We ran DFT (LDA) on a (110) slab of MoSi2-type Au2Al (I4/mmm) (11.7 Å film) and found that its average distance from each atom to its closest neighbor is 2.708 angstrom, its vertical distance between the film's topmost and bottommost nuclei is 9.426 angstrom and its minimum atomic pair distance r_min is 2.703 angstrom.

When the (010) surface of TaNbO5 (Cm) (9.6 Å film) is calculated with DFT-HSE06, the VBM depth below vacuum is 7.21 eV.

We ran MACE-MPA-0 (machine-learned potential) on a (001) slab of η-AuSn4 (Ccce) (9.7 Å film) and found that its γ_surf is 0.39 J m⁻².

When chalcopyrite copper gallium sulfide (I-42d) is calculated with DFT-PBEsol, the mass density is 4.481 g/cm^3, the average distance from each atom to its closest neighbor is 2.276 angstrom, the lattice parameter a is 5.283 angstrom, the c lattice constant is 10.48 angstrom and the mean bond length at the Ga site for 4-fold coordination is 2.293 angstrom. In experiments on it, the density is 4.45 g/cm³ (single crystal) and a = 5.36, c = 10.49 Å (chalcopyrite, 298 K).

When an atomically thin sheet of AlBN2 is calculated with DFT-PBEsol, the average distance from each atom to its closest neighbor is 1.535 angstrom, the vertical distance between the top and bottom atoms is 0.000 angstrom, the mean bond length at the B site for 3-fold coordination is 1.506 angstrom and the mean bond length at the Al site for 3-fold coordination is 1.764 angstrom.

When the (11-20) surface of Pb2SSe (R-3m) (8.5 Å film) is calculated with PW91, the calculated minimum vertical band gap is 1.258 eV. Measurements on bulk PbS0.5Se0.5 (alloy, Fm-3m) find a band gap of 0.33 eV (300 K).

We ran HSE06@PBE on an atomically thin sheet of trigonal MoSSe (P-3m1) (4 layers) and found that its calculated VBM–CBM gap is 1.16 eV. Experimentally, MoSSe (P3m1) has an optical gap of 1.68 eV (film, 1 layer, photoluminescence).

When WMo3S8 (Pmm2) is calculated with PBE+D3(BJ), the calculated largest eigenvalue gap in the neighborhood of the Fermi level is 0.769 eV and the calculated E_LUMO − E_HOMO is 0.769 eV.

We ran DFT-PBE on a neutral Ge self-interstitial (Ge_i) in tetragonal TiGeSb (P4/nmm) (24-atom cell, from the pure elements) (remark: doubtful: it includes the strain energy of another functional's geometry) and found that its ΔEf is 4.43 eV.

When a (11-20) slab of rhombohedral ordered GaP0.2As0.4Sb0.4 (R3m) (8.2 Å film) is calculated with DFT-r2SCAN, the γ_surf is 0.56 J m⁻².

When a neutral missing Al atom (V_Al) (site 1 of 2) in trigonal Ga2AlSb3 (P3m1) (36-atom cell, from the pure elements) is calculated with DFT-PBEsol (remark: doubtful), the ΔEf is 2.04 eV.

We ran PET-OMat-S (machine-learned potential) on the (100) surface of orthorhombic MgGeN2 (Pna21) (8.3 Å film) and found that its γ_surf is 1.58 J m⁻².

When trigonal ordered VSnS3Te0.5Se0.5 (P3m1) is calculated with DFT-r2SCAN, the net magnetization is 0.18 μB per atom.

When a (110) slab of tetragonal Cs2HgO2 (I4/mmm) (6.4 Å film) is calculated with DFT (LDA), the electron affinity is 1.70 eV.

We ran DFT-PBEsol on trigonal Mn3FeTe4 (P-3m1) and found that its E_f is -0.02 eV atom⁻¹.

We ran DFT-PBE on monoclinic ordered Ge0.5Si0.5O2 (C2) and found that its calculated VBM–CBM gap is 4.17 eV.

We ran r²SCAN+D4 on the (100) surface of Zn2CdO3 (Cmc21) (5.1 Å film) and found that its calculated VBM–CBM gap is 1.81 eV.

We ran PET-OMAD-S (machine-learned potential) on a (10-10) slab of wurtzite aluminum nitride (5.4 Å film) and found that its γ_surf is 2.12 J m⁻².

When trigonal AuCuSn2 (P3m1) is calculated with PET-OMat-S (machine-learned potential), the stiffness matrix element C44 is 29.23 GPa and the polycrystalline Poisson's ratio ν (Hill average) is 0.349.

We ran PBE+D3 on a (010) slab of orthorhombic ordered Sn0.25Si0.25Ge0.5 (Fmm2) (9.9 Å film, hydrogen-capped) (remark: doubtful: it includes the strain energy of another functional's geometry) and found that its surface energy referenced to the bulk and molecular H2 is 0.572 J m⁻².

When a neutral Zr vacancy (site 2 of 2) in Zr2GeSiO8 (Cmm2) (24-atom cell) is calculated with DFT-PBE, the total spin magnetic moment of the cell is 3.926 Bohr magnetons and the maximum site-projected spin moment is 0.339 Bohr magnetons.

When the (100) surface of TiTaSi2 (Immm) (5.4 Å film) is calculated with DFT-PBE, the γ_surf is 2.01 J m⁻².

When a (10-10) slab of hcp copper (P6_3/mmc) (13.1 Å film) is calculated with DFT-PBEsol, the average distance from each atom to its closest neighbor is 2.493 angstrom, the vertical distance between the film's topmost and bottommost nuclei is 11.47 angstrom and the minimum atomic pair distance r_min is 2.456 angstrom.

When a (001) slab of C11b niobium disilicide (16.4 Å film) is calculated with DFT-PBEsol, the work function is 4.25 eV. Experiment gives NbSi2 (P6222) a work function of 4.19 eV (298 K).

When a (100) slab of tetragonal LiCu3 (I4/mmm) (3.6 Å film) is calculated with DFT-PBE, the average distance from each atom to its closest neighbor is 2.450 angstrom, the vertical distance between the film's topmost and bottommost nuclei is 2.843 angstrom and the minimum atomic pair distance r_min is 2.390 angstrom.

We ran r²SCAN+rVV10 on tetragonal ordered InP0.2As0.8 (I-4) (remark: doubtful: it includes the strain energy of another functional's geometry) and found that its E_f is -0.36 eV atom⁻¹.

We ran PET-OMat-S (machine-learned potential) on a neutral missing Cs atom (V_Cs) in tetragonal cesium superoxide (CsO2) (I4/mmm) (under -2% of biaxial strain in the (001) plane, 24-atom cell, Cs-rich) and found that its ΔEf is 2.71 eV.

When a neutral Ti-on-W antisite in WTiO4 (P-421m) (24-atom cell) is calculated with DFT-PBEsol, the mean outward NN displacement Δr around the defect is 0.014 angstrom and the maximum change in position of a host atom is 0.122 angstrom.

When a neutral missing B atom (Va_B) in rhombohedral Mg2BVO6 (R3) (40-atom cell) is calculated with DFT-PBEsol, the total spin magnetic moment of the cell is 3 Bohr magnetons and the maximum site-projected spin moment is 0.551 Bohr magnetons.

When a (110) slab of B3 aluminum phosphide (3.9 Å film) is calculated with DFT (LDA) (remark: doubtful: it includes the strain energy of another functional's geometry), the γ_surf is 0.89 J m⁻².

We ran DFT (LDA) on an atomically thin sheet of trigonal copper(I) iodide (CuI) (P3m1) (4 layers) (remark: doubtful) and found that its VBM depth below vacuum is 4.99 eV. Experiment gives CuI (F-43m) an ionisation energy of 6 eV (photoemission threshold).

When a (110) slab of monoclinic Ru2Cu3Al5 (C2/m) (7.9 Å film) is calculated with BLYP (remark: doubtful: it includes the strain energy of another functional's geometry), the γ_surf is 1.20 J m⁻².